First-principles data

Calculations on Rb2ReH9 (rubidium rhenium hydride) (P-62m) with r2SCAN shifted to the HSE06 gap yield a static refractive index n(0) of 1.69, an ion-clamped dielectric constant of 2.87, a refractive index at 589 nm of 1.72, a Δn(λ → ∞) of 0.006, a double refraction for 589 nm light of 0.006 and a ν_d of 39.

With r2SCAN+rVV10 shifted to the HSE06 gap, we obtain for TiHTeI (R3m) a static refractive index n(0) of 3.35, an ion-clamped dielectric constant of 11.3, a refractive index at 589 nm of 4.63, a Δn(λ → ∞) of 0.408, a double refraction for 589 nm light of 1.210 and a direct optical absorption onset E_onset at 1 μm⁻¹ of 2.00 eV.

Calculations on In2MgGeO6 (R3) with r2SCAN shifted to the HSE06 gap yield a static refractive index n(0) of 1.92, an ion-clamped dielectric constant of 3.70, a refractive index at 589 nm of 1.96, a Δn(λ → ∞) of 0.048, a double refraction for 589 nm light of 0.051 and a ν_d of 35.

Calculations on K2Zr(C2O4)3·2H2O (C2/c) with r2SCAN+rVV10 shifted to the HSE06 gap yield a static refractive index n(0) of 1.59, an ion-clamped dielectric constant of 2.53, a refractive index at 589 nm of 1.61, a Δn(λ → ∞) of 0.107, a double refraction for 589 nm light of 0.115 and a ν_d of 43.

Calculations on Cs3NaAu2P2 (Pm) with r2SCAN+rVV10 shifted to the HSE06 gap yield a static refractive index n(0) of 2.71, an ion-clamped dielectric constant of 7.33, a refractive index at 589 nm of 3.34, a Δn(λ → ∞) of 0.529, a double refraction for 589 nm light of 1.354 and a direct optical absorption onset E_onset at 1 μm⁻¹ of 1.40 eV.

With r2SCAN shifted to the HSE06 gap, we obtain for Sr2Zn3O5 (strontium zinc oxide) (Immm) a static refractive index n(0) of 1.99, an ion-clamped dielectric constant of 3.95, a refractive index at 589 nm of 2.05, a Δn(λ → ∞) of 0.074, a double refraction for 589 nm light of 0.089 and a direct optical absorption onset E_onset at 1 μm⁻¹ of 3.21 eV.

Calculations on MoW3Se4S4 (P3m1) with r2SCAN shifted to the HSE06 gap with spin–orbit coupling yield a static refractive index n(0) of 3.45, an ion-clamped dielectric constant of 11.9, a refractive index at 589 nm of 4.24, a Δn(λ → ∞) of 0.732, a double refraction for 589 nm light of 1.455 and a direct optical absorption onset E_onset at 1 μm⁻¹ of 1.73 eV.

Calculations on VCs2IBr5 (I4mm) with r2SCAN+U+rVV10 shifted to the HSE06 gap yield a static refractive index n(0) of 2.16, an ion-clamped dielectric constant of 4.68, a refractive index at 589 nm of 2.35, a Δn(λ → ∞) of 0.041, a double refraction for 589 nm light of 0.354 and a direct optical absorption onset E_onset at 1 μm⁻¹ of 1.41 eV.

Calculations on Mn2PO4Cl (Pna2_1) with r2SCAN+U shifted to the HSE06 gap yield a static refractive index n(0) of 1.73, an ion-clamped dielectric constant of 3.00, a refractive index at 589 nm of 1.75, a Δn(λ → ∞) of 0.016, a double refraction for 589 nm light of 0.018 and a ν_d of 50.

Calculations on Rb2LiUCl6 (Fm-3m) with r2SCAN+U shifted to the HSE06 gap yield a static refractive index n(0) of 1.71, an ion-clamped dielectric constant of 2.93, a refractive index at 589 nm of 1.76, a ν_d of 14, a direct optical absorption onset E_onset at 1 μm⁻¹ of 2.97 eV and a calculated onset energy in excess of the band gap E_g of 0.04 eV.

Calculations on CsNaCdCl4 (cesium sodium cadmium chloride) (P2_1/m) with r2SCAN+rVV10 shifted to the HSE06 gap yield a static refractive index n(0) of 1.65, an ion-clamped dielectric constant of 2.72, a refractive index at 589 nm of 1.67, a Δn(λ → ∞) of 0.037, a double refraction for 589 nm light of 0.039 and a ν_d of 41.

Calculations on K2PdSe2O8 (P-1) with r2SCAN shifted to the HSE06 gap yield a static refractive index n(0) of 1.65, an ion-clamped dielectric constant of 2.74, a refractive index at 589 nm of 1.68, a Δn(λ → ∞) of 0.115, a double refraction for 589 nm light of 0.135 and a ν_d of 33.

With r2SCAN shifted to the HSE06 gap, we obtain for Nb3Ca13Si8O36 (P1) a static refractive index n(0) of 1.76, an ion-clamped dielectric constant of 3.09, a refractive index at 589 nm of 1.74, a Δn(λ → ∞) of 0.032, a double refraction for 589 nm light of 0.134 and a direct optical absorption onset E_onset at 1 μm⁻¹ of 2.07 eV.

Calculations on Ba2MgSnSe5 (Cmc21) with r2SCAN+rVV10 shifted to the HSE06 gap yield a static refractive index n(0) of 2.60, an ion-clamped dielectric constant of 6.74, a refractive index at 589 nm of 2.70, a Δn(λ → ∞) of 0.175, a double refraction for 589 nm light of 0.229 and a direct optical absorption onset E_onset at 1 μm⁻¹ of 0.83 eV.

With r2SCAN+U shifted to the HSE06 gap, we obtain for Li3NiIn2O6 (lithium nickel indium oxide) (C2/m) a static refractive index n(0) of 2.08, an ion-clamped dielectric constant of 4.34, a refractive index at 589 nm of 2.26, a Δn(λ → ∞) of 0.171, a double refraction for 589 nm light of 0.139 and a direct optical absorption onset E_onset at 1 μm⁻¹ of 2.21 eV.

Calculations on cubic CsMgPO4·6H2O with r2SCAN shifted to the HSE06 gap yield a static refractive index n(0) of 1.49, an ion-clamped dielectric constant of 2.23, a refractive index at 589 nm of 1.50, a ν_d of 79, a direct optical absorption onset E_onset at 1 μm⁻¹ of 7.59 eV and a calculated onset energy in excess of the band gap E_g of 1.15 eV.

Calculations on Tm2CuS2O14Te2 (P-1) with r2SCAN shifted to the HSE06 gap yield a static refractive index n(0) of 1.78, an ion-clamped dielectric constant of 3.16, a refractive index at 589 nm of 1.80, a Δn(λ → ∞) of 0.086, a double refraction for 589 nm light of 0.095 and a ν_d of 57.

Calculations on BaGeS3 (P2_1/c) with r2SCAN+rVV10 shifted to the HSE06 gap yield a static refractive index n(0) of 2.29, an ion-clamped dielectric constant of 5.23, a refractive index at 589 nm of 2.40, a Δn(λ → ∞) of 0.110, a double refraction for 589 nm light of 0.136 and a direct optical absorption onset E_onset at 1 μm⁻¹ of 2.93 eV.

Calculations on CsGaTiO4 (Cm) with r2SCAN shifted to the HSE06 gap yield a static refractive index n(0) of 1.72, an ion-clamped dielectric constant of 2.97, a refractive index at 589 nm of 1.75, a Δn(λ → ∞) of 0.025, a double refraction for 589 nm light of 0.026 and a ν_d of 39. As measured, CsGaTiO4 (alloy, Pbcm) has a refractive index of 1.772 (at 589 nm, middle principal value, immersion).

With r2SCAN shifted to the HSE06 gap, we obtain for ScAuGe (F-43m) a static refractive index n(0) of 4.23, an ion-clamped dielectric constant of 17.9, a refractive index at 589 nm of 5.43, a direct optical absorption onset E_onset at 1 μm⁻¹ of 1.27 eV, a calculated onset energy in excess of the band gap E_g of 0.77 eV and a direct optical absorption onset E_onset at 10 μm⁻¹ of 1.51 eV.

With r2SCAN shifted to the HSE06 gap with spin–orbit coupling, we obtain for LiTlB2F8 (R-3) a static refractive index n(0) of 1.49, an ion-clamped dielectric constant of 2.22, a refractive index at 589 nm of 1.50, a Δn(λ → ∞) of 0.005, a double refraction for 589 nm light of 0.005 and a ν_d of 54.

With r2SCAN+U shifted to the HSE06 gap, we obtain for NiNa2Cl2F2 (C2/m) a static refractive index n(0) of 1.61, an ion-clamped dielectric constant of 2.59, a refractive index at 589 nm of 1.63, a Δn(λ → ∞) of 0.093, a double refraction for 589 nm light of 0.103 and a ν_d of 44.

Calculations on Ba2PmInS5 (barium promethium indium sulfide) (Cmc2_1) with r2SCAN+rVV10 shifted to the HSE06 gap yield a static refractive index n(0) of 2.33, an ion-clamped dielectric constant of 5.44, a refractive index at 589 nm of 2.46, a Δn(λ → ∞) of 0.044, a double refraction for 589 nm light of 0.055 and a direct optical absorption onset E_onset at 1 μm⁻¹ of 2.73 eV.

With r2SCAN shifted to the HSE06 gap, we obtain for KNbO3 (potassium niobium oxide) (Amm2) a static refractive index n(0) of 2.15, an ion-clamped dielectric constant of 4.60, a refractive index at 589 nm of 2.22, a Δn(λ → ∞) of 0.091, a double refraction for 589 nm light of 0.113 and a ν_d of 22. In experiments on KNbO3 (Amm2), the refractive index is 2.2 (single crystal, at 633 nm), the electronic permittivity is 4.69 and the size of the birefringence is 0.1789 (orthorhombic, single crystal, at 532 nm).

With r2SCAN+rVV10 shifted to the HSE06 gap, we obtain for CdSn2Br6 (cadmium tin bromide) (R-3m) a static refractive index n(0) of 2.25, an ion-clamped dielectric constant of 5.05, a refractive index at 589 nm of 2.38, a Δn(λ → ∞) of 0.030, a double refraction for 589 nm light of 0.030 and a ν_d of 12.

With r2SCAN+rVV10 shifted to the HSE06 gap, we obtain for Na3TbY2Te6 (sodium terbium yttrium telluride) (C2/m) a static refractive index n(0) of 2.60, an ion-clamped dielectric constant of 6.76, a refractive index at 589 nm of 2.92, a Δn(λ → ∞) of 0.162, a double refraction for 589 nm light of 0.290 and a direct optical absorption onset E_onset at 1 μm⁻¹ of 2.87 eV.

With r2SCAN shifted to the HSE06 gap, we obtain for the Hf-Ti-Co-Bi compound HfTiCo2Bi2 (Pm) a static refractive index n(0) of 4.37, an ion-clamped dielectric constant of 19.1, a refractive index at 589 nm of 7.22, a Δn(λ → ∞) of 0.011, a double refraction for 589 nm light of 0.238 and a direct optical absorption onset E_onset at 1 μm⁻¹ of 1.74 eV.

With r2SCAN+U shifted to the HSE06 gap, we obtain for NaYbMnO3 (sodium ytterbium manganese oxide) (Cmcm) a static refractive index n(0) of 1.83, an ion-clamped dielectric constant of 3.36, a refractive index at 589 nm of 1.91, a Δn(λ → ∞) of 0.106, a double refraction for 589 nm light of 0.139 and a ν_d of 9.7.

With r2SCAN+rVV10 shifted to the HSE06 gap, we obtain for SrAu2Se2 (strontium gold selenide) (I4_1/amd) a static refractive index n(0) of 2.62, an ion-clamped dielectric constant of 6.88, a refractive index at 589 nm of 2.85, a Δn(λ → ∞) of 0.114, a double refraction for 589 nm light of 0.124 and a direct optical absorption onset E_onset at 1 μm⁻¹ of 2.56 eV.

Calculations on PbB2S4 (Cccm) with r2SCAN shifted to the HSE06 gap yield a static refractive index n(0) of 2.58, an ion-clamped dielectric constant of 6.67, a refractive index at 589 nm of 2.76, a Δn(λ → ∞) of 0.065, a double refraction for 589 nm light of 0.112 and a ν_d of 12.

Calculations on C16H18Cl2N2OZn (P-1) with r2SCAN+rVV10 shifted to the HSE06 gap yield a static refractive index n(0) of 1.78, an ion-clamped dielectric constant of 3.17, a refractive index at 589 nm of 1.88, a Δn(λ → ∞) of 0.311, a double refraction for 589 nm light of 0.470 and a direct optical absorption onset E_onset at 1 μm⁻¹ of 2.68 eV.

With r2SCAN+U shifted to the HSE06 gap, we obtain for Na3LiMo2O6 (sodium lithium molybdenum oxide) (P-1) a static refractive index n(0) of 2.06, an ion-clamped dielectric constant of 4.26, a refractive index at 589 nm of 2.19, a Δn(λ → ∞) of 0.232, a double refraction for 589 nm light of 0.396 and a direct optical absorption onset E_onset at 1 μm⁻¹ of 2.16 eV.